Computed values

GeInN₂V₄ in No. 187 / DFT-r2SCAN / cell volume per atom: 12.7 Å3/atom
C17H23NO4 in P1 / r2SCAN+rVV10 / cell volume per atom: 7.9 Å3/atom; vs lab value: volume 8.61 Å³/atom (293 K, diffraction)
EuGeLi₂O₂S₂ in No. 5 / DFT-r2SCAN / cell volume per atom: 16.6 Å3/atom
AuBa₂Bi₂Li in No. 187 / r2SCAN+rVV10 / cell volume per atom: 32.5 Å3/atom
CoFeZn in No. 107 / DFT-r2SCAN / cell volume per atom: 12.1 Å3/atom
Ge₂Os₂Th in No. 139 / DFT-r2SCAN / cell volume per atom: 18.4 Å3/atom
AlAuCu₂ in No. 119 / DFT-r2SCAN / cell volume per atom: 13.6 Å3/atom
GdMn₁₂ in No. 44 / DFT-r2SCAN / cell volume per atom: 16.1 Å3/atom; vs lab value: GdMn12 (I4/mmm): volume 13.68 Å³/atom (diffraction)